Simulation summary

1. tetragonal ZrSiS (zirconium silicon sulfide) (P4/nmm, No. 129): r²SCAN volume per atom 17.1 Å^3/atom [measured: volume 16.95 Å³/atom (diffraction)]
2. tetragonal Hf₃C₂N (I4/mmm, No. 139): GGA-PBEsol volume per atom 11.9 Å^3/atom
3. kawazulite (Bi₂Te₂Se): vdW-DF2 volume per atom 38.2 Å^3/atom
4. tetragonal Sc₂GaN₃ (I4/mmm, No. 139): GGA-PBEsol volume per atom 10.7 Å^3/atom
5. tetragonal Cd₂STe (P-4m2, No. 115): Stillinger-Weber (force field) volume per atom 29.1 Å^3/atom
6. orthorhombic TaWMo (Fmm2, No. 42): PET-OMAD-S (machine-learned potential) volume per atom 16.1 Å^3/atom
7. LaYO3 (P-3m1): MACE-MPA-0 (machine-learned potential) volume per atom 15.2 Å^3/atom
8. rock-salt strontium selenide: GGA-PBE volume per atom 31.3 Å^3/atom [measured: volume 30.23 Å³/atom (diffraction)]
9. monoclinic In₅Ga₃Al₂As₁₀ (Pm, No. 6): GGA-PBE volume per atom 26.6 Å^3/atom
10. α-cristobalite silica (P4₁2₁2, No. 92): GGA-PBE volume per atom 15.3 Å^3/atom [measured: volume 14.36 Å³/atom (301 K, diffraction)]
11. cubic Fe₄CoNi₃Al₈ (Pm-3m, No. 221): GGA-PBE volume per atom 11.8 Å^3/atom
12. In2Ga2SSe3 (P3m1): r2SCAN+D3(BJ) volume per atom 26.2 Å^3/atom
13. Sc2Ge2S5 (P-3m1): rev-vdW-DF2 volume per atom 20.7 Å^3/atom
14. tetragonal MgBiSbO₆ (P4₂nm, No. 102): SevenNet-l3i5 (machine-learned potential) volume per atom 12.5 Å^3/atom
15. orthorhombic TlTaS₃ (Pnma, No. 62): GGA-PBE volume per atom 24.4 Å^3/atom [measured: volume 22.97 Å³/atom (diffraction)]
16. hexagonal MoWO₄ (P-6m2, No. 187): PBE+D3(BJ) volume per atom 11.5 Å^3/atom
17. tetragonal Ge (germanium) (P4₃2₁2, No. 96): GGA-PBEsol volume per atom 20.5 Å^3/atom [measured: volume 20.45 Å³/atom (diffraction)]
18. monoclinic PtPd (C2/m, No. 12): GGA-PBE volume per atom 15.4 Å^3/atom
19. monoclinic BaSrTiPbO₆ (Cm, No. 8): GGA-PBE volume per atom 14.3 Å^3/atom
20. orthorhombic HfTiN (Pmn2₁, No. 31): PET-OMAD-S (machine-learned potential) volume per atom 13.5 Å^3/atom
21. orthorhombic Ta₂O₅ (tantalum pentoxide) (Cmmm, No. 65): PET-MAD-S 1.6 (machine-learned potential) volume per atom 13.8 Å^3/atom [measured: Ta2O5 (Pmmm): volume 12.73 Å³/atom (diffraction)]
22. NbVC (P3m1): GGA-PBE volume per atom 12.6 Å^3/atom
23. trigonal SrGaGeH (P3m1, No. 156): r²SCAN volume per atom 19.2 Å^3/atom
24. tetragonal In₂Ga₃PAs₄ (I-4m2, No. 119): GGA-PBEsol volume per atom 24.3 Å^3/atom